Calculated properties

We ran rev-vdW-DF2 on monoclinic ordered BeBr0.5Cl1.5 [No. 8] and found that its theoretical band gap is 5.87 eV.
We ran PBEsol on a (10-10) slab of wurtzite gallium antimonide (film 7.5 angstroms in thickness) and found that its theoretical band gap is 0.47 eV. Experimentally, GaSb (P63mc) has a band gap of 0.84 eV (nanostructure, monochromated valence EELS onset).
When monoclinic ordered YSc0.5In0.5N2 [No. 12] is calculated with PBE, the theoretical band gap is 0.90 eV.
When a (100) slab of tetragonal ordered AlAs0.8Sb0.2 [No. 119] (film 6.1 angstroms in thickness) is calculated with HSE06, the theoretical band gap is 0.39 eV.